ScInN2 (space group R3m) by r²SCAN0 => calculated minimum direct energy gap 3.328 eV
ScPt (space group R-3m) by PET-OMAD-S (machine-learned potential) => average volume per atom 17.3 Å3/atom [lab value: ScPt (Pm-3m): volume = 17.48 Å³/atom (diffraction)]
half-Heusler HfPdSn (space group F-43m) by HSE => calculated bandgap energy 0.63 eV
T2-MgAl2C2 by PET-OMat-S+D3(BJ) (machine-learned potential) => average volume per atom 11.2 Å3/atom [lab value: volume = 11.49 Å³/atom (298 K, diffraction)]
AlBN2 (space group P-4m2), strained +1.5% in shear between [001] and [100] by r²SCAN => strain-induced change in total energy 1.258 meV per atom, shear stress 3.325 GPa
ZrSiC2 (space group P3m1) by PET-OMAD-S (machine-learned potential) => G_VRH 53.38 GPa, E_Hill 143.9 GPa, elastic stiffness c11 270.0 GPa, elastic stiffness c12 84.34 GPa, elastic stiffness c13 118.1 GPa, elastic stiffness c33 235.1 GPa
Cd2SSe (space group P-4m2) by HSE06@PBE => calculated minimum direct energy gap 1.633 eV
cubic BAs, -1.2% (001) biaxial strain by GGA-PBEsol => average volume per atom 13.4 Å3/atom [lab value: unstrained BAs (F-43m): volume = 13.63 Å³/atom (diffraction)]
2H-SnS2, -1% (0001) biaxial strain by optB86b-vdW => calculated minimum direct energy gap 1.784 eV [lab value: unstrained SnS2 (CdI2 type, P-3m1): smallest direct gap = 2.88 eV (single crystal, forbidden direct transitions, optical absorption)]
ZnTe (space group F-43m), pressurized to 2 GPa by HSE06@PBE => calculated minimum direct energy gap 2.408 eV [lab value: ZnTe (sphalerite, F-43m) at ambient pressure: band gap = 2.25 eV (at Γ)]
In2PAs (space group R-3m) by r²SCAN+D4 => average DOS within approximately ±0.2 eV of the Fermi level 0.502 states/eV per atom, ⟨v_F⟩ 6.808 10⁵ m/s, G_VRH 35.96 GPa, E_Hill 93.92 GPa, elastic stiffness c11 127.3 GPa, elastic stiffness c12 53.28 GPa
cubic Laves phase YPt2 by GGA-PBEsol => density ρ 14.53 g cm⁻³, nearest-neighbor distance averaged over all atoms 2.840 Å, unit cell dimension a 7.594 Å, mean Y-site bond distance (CN = 16) 3.183 Å [lab value: a = 7.607 Å (C15 Cu2Mg type)]
AlB2-type TaB2 (space group P6/mmm) by WC => average DOS within approximately ±0.2 eV of the Fermi level 0.337 states/eV per atom, ⟨v_F⟩ 8.763 10⁵ m/s
MgZnSe2 (space group R3m) by GLLB-SC => direction-averaged hole mass m_h (harmonic mean) 0.394 m₀
rhombohedral Sb, pressurized to 1 GPa by GGA-PBEsol => volume strain ε_V -2.227 %
β-cristobalite SiO2 (space group I-42d), pressurized to 2 GPa by Tersoff (force field) => average volume per atom 15.5 Å3/atom [lab value: SiO2 (P3221) at ambient pressure: volume = 13.03 Å³/atom (diffraction)]